Formula	Symmetry	System	Theory	Remark	Result	expt.
Zr2InAl	I-4m2, #119	-	SCAN	-	ΔE_f -0.44 eV/atom	-
Rb3LuCl6	R-3, #148	-	HSE06	doubtful: two programs disagree under PBEsol	calculated E_g (direct) 6.487 eV	-
BiP5	Cm	-	rev-vdW-DF2	without LO-TO splitting	highest Γ-point phonon frequency 423 cm-1	-
SrAu4Sb	F-43m, #216	-	mBEEF	-	V/N 21.1 Å³/atom	-
Al (aluminium)	Cmcm, #63	-	HSE06	-	near-Fermi-level density of states (DOS, window half-width ≈ 0.2 eV) 0.344 states/eV per atom; Fermi-surface average of v_F 14.12 10⁵ m/s	-
Y2Se3 (yttrium sesquiselenide)	Fddd, #70	-	HSE06	-	V/N 29.1 Å³/atom	-
In2Al3P4As	R3m, #160	-	PBEsol	-	CBM effective mass 0.36 m_e	-
Sr2BN2H	R-3m	-	PET-MAD-S 1.6 (machine-learned potential)	-	c44 10.50 GPa; Poisson's ratio (Hill) 0.332; longitudinal sound speed in the polycrystalline material 4.213 km s⁻¹; transverse acoustic velocity v_T in polycrystalline form 2.112 km s⁻¹; Debye temperature Θ_D from the average sound velocity 266.7 K	-
V3Co6ZnGa2	Immm	-	r2SCAN	-	mass per unit volume 8.472 g/cm^3; average nearest-neighbor distance 2.465 Å; unit-cell parameter a 4.034 Å; lattice parameter b 5.710 Å; lattice constant c 12.10 Å; average distance d_avg from Ga to the 8 nearest atoms 2.468 Å	-
ZrIr2Zn	P4/mmm, #123	-	HSE12s	-	frequency of the lowest Γ-point optical mode (negative values denote imaginary frequencies) 135.6 cm-1	-
chalcopyrite MgSiAs2	I-42d	-	PBEsol	-	ΔE_f -0.29 eV/atom	-
RhAl3	Pm-3n, #223	-	PET-OMat-S (machine-learned potential)	-	G_VRH 84.31 GPa; modulus of elasticity (Hill average) 209.9 GPa; relative energy E_rel (reference: P63/mmc structure) 40.24 meV/atom; Poisson's ratio (Hill) 0.245; longitudinal sound speed in the polycrystalline material 6.951 km s⁻¹; transverse acoustic velocity v_T in polycrystalline form 4.040 km s⁻¹	-
monoclinic ZrO2	P21/c	-	rigid-ion Morse (force field)	-	V/N 11.8 Å³/atom	volume 11.70 Å³/atom (diffraction)
MgTiCuIn	P4mm, #99	-	AM05	-	ΔE_f -0.10 eV/atom	-
TiAg	Pmma	-	WC	-	net spin moment 0.53 μB per atom	-
YZrInGa	P4mm, #99	in the ScZrInGa lattice	r2SCAN	-	average nearest-neighbor distance 2.962 Å; average Y-site bond length (12 nearest neighbors) 3.101 Å	-
CrPb4	Im-3m, #229	-	GAM	not the ground state; without LO-TO splitting	highest Γ-point phonon frequency 151 cm-1	-
Zr6Sn2O	Fm-3m, #225	-	PET-OMat-S (machine-learned potential)	without LO-TO splitting	highest Γ-point phonon frequency 390 cm-1	-
tetragonal rutile stannic oxide	-	uniaxial [110] strain of -4.5%	rigid-ion Morse (force field)	-	V/N 11.6 Å³/atom	unstrained SnO2 (P42/mnm): volume 11.92 Å³/atom (diffraction)
In2Al2GaSb4As	Imm2, #44	-	BEEF-vdW	-	ΔE_f -0.15 eV/atom	-
Nb6IrNi	Pm-3, #200	-	rev-vdW-DF2	-	V/N 16.8 Å³/atom	-
CdBeSSe	P3m1, #156	-	r2SCAN+D3(BJ)	without LO-TO splitting	highest Γ-point phonon frequency 629 cm-1	-
YRh3Sn2	P6mm, #183	-	PBEsol	without LO-TO splitting	highest Γ-point phonon frequency 250 cm-1	-
ScCu5	F-43m, #216	-	HSE06	-	near-Fermi-level density of states (DOS, window half-width ≈ 0.2 eV) 0.450 states/eV per atom	-
Zn3Ge3P3Sb2As	Cm, #8	-	MACE-MPA-0 (machine-learned potential)	-	ΔE_f -0.13 eV/atom	-
4H-carborundum	-	(10-10) in-plane biaxial strain of -1%	PBEsol	without LO-TO splitting	highest Γ-point phonon frequency 928 cm-1	unstrained SiC (3-layer polytype, F-43m): highest zone-centre phonon 795 cm⁻¹ (Raman)
WPd3	I4/mmm, #139	at 2.5 gigapascals	LDA (VWN)	-	near-Fermi-level density of states (DOS, window half-width ≈ 0.2 eV) 0.662 states/eV per atom; Fermi-surface average of v_F 3.915 10⁵ m/s	-
ScLiSSe	R3m	-	PBEsol	-	V/N 20.7 Å³/atom	-
MgY2Al	Fm-3m, #225	-	PBEsol	-	c44 61.53 GPa; Poisson's ratio (Hill) 0.234; longitudinal sound speed in the polycrystalline material 5.238 km s⁻¹; transverse acoustic velocity v_T in polycrystalline form 3.086 km s⁻¹; Debye temperature Θ_D from the average sound velocity 352.4 K	-
As2SSe2	R-3m, #166	-	rev-vdW-DF2	-	frequency of the lowest Γ-point optical mode (negative values denote imaginary frequencies) 60.27 cm-1	-
Sc4AsS4	I4/m, #87	-	r2SCAN	-	near-Fermi-level density of states (DOS, window half-width ≈ 0.2 eV) 0.288 states/eV per atom	-
Sr2MoWO6	P-1	-	r2SCAN	-	average distance d_avg from W to the 6 nearest atoms 1.962 Å	-